Calculated properties

At the CHGNet 0.3.0+D3(BJ) (machine-learned potential) level, InB$_{3}$P$_{4}$ (space group P$\bar{4}$3m, no. 215) (under uniaxial strain of +1.6% in the [111] direction) shows a strain energy of 0.972 meV/atom and a σ$_{uniaxial}$ (tensile > 0) of 1.236 GPa.
According to r2SCAN, HfWO4 (space group P21) (+1.2% uniaxial strain along [100]) has a calculated energy gap of 0.0 eV.
At the PBE level, MgGeO3 (space group C2/m) (+1.5% uniaxial strain along [100]) shows a unit cell dimension a of 13.07 Å, a lattice parameter b of 3.057 Å, a unit cell dimension c of 5.827 Å, a density ρ of 4.218 g/cm3, an average nearest-neighbor distance of 1.820 Å and a minimum first-shell distance around Ge of 1.733 Å. As measured, unstrained MgGeO3 (ilmenite, R-3) has a density of 4.97 g/cm³.
At the SevenNet-l3i5+D3(BJ) (machine-learned potential) level, Ge3N4 (space group I-43d) shows a cell volume per atom of 11 Å^3/atom.
According to r2SCAN+D3(BJ), TaMo3S7Te (space group Cm) (-1% biaxial strain in the (100) plane) has a cell volume per atom of 19 Å^3/atom.
At the PBEsol level, the tantalum vanadium sulfide TaVS$_{5}$ (space group P2/m, no. 10) shows a frequency of the lowest Γ-point optical mode (negative values denote imaginary frequencies) of -106.1 cm⁻¹.
At the HSE06@PBE level, InHgAsS$_{3}$ (space group Cc, no. 9) (+0.75% isotropic strain within the (001) plane) shows a calculated energy gap of 1.5 eV.
According to PET-MAD-S 1.6 (machine-learned potential), ordered Zn$_{3}$As$_{1.5}$P$_{0.5}$ (space group R$\bar{3}$m, no. 166) has a G$_{VRH}$ of 30.39 GPa, a Young's modulus (Voigt–Reuss–Hill average) of 79.69 GPa, a stiffness matrix element C11 of 112.0 GPa, a stiffness matrix element C12 of 48.34 GPa, a stiffness matrix element C13 of 48.26 GPa and a stiffness matrix element C33 of 119.8 GPa.
According to HSE06@PBE, ordered Sb$_{2}$S$_{1.5}$Se$_{1.5}$ (space group Pmc2$_{1}$, no. 26) (remark: doubtful: the step to a band edge, which was taken from another method's bands, may not hold here) has a calculated energy gap of 1.3 eV. Experiment gives Sb2S1.5Se1.5 (alloy, Pnma) a band gap of 1.33 eV (nanostructure, optical absorption).
At the LDA level, the scandium gallium oxide Sc$_{3}$GaO$_{6}$ (space group R3, no. 146) shows a cell volume per atom of 11 Å^3/atom.
At the PET-OMat-S (machine-learned potential) level, the titanium tungsten aluminum carbide Ti$_{2}$W$_{2}$AlC$_{3}$ (space group P3m1, no. 156) (+0.5% isotropic strain within the (0001) plane) shows a cell volume per atom of 12 Å^3/atom.
At the PBEsol level, ordered Mg$_{0.875}$Zn$_{0.125}$O (space group P2/m, no. 10) (strained +1.2% in shear between [100] and [010]) shows a hole effective mass m$_{h}$* harmonically averaged over directions of 2.314 m_0, a strain energy of 0.515 meV/atom and a shearing stress of 1.468 GPa.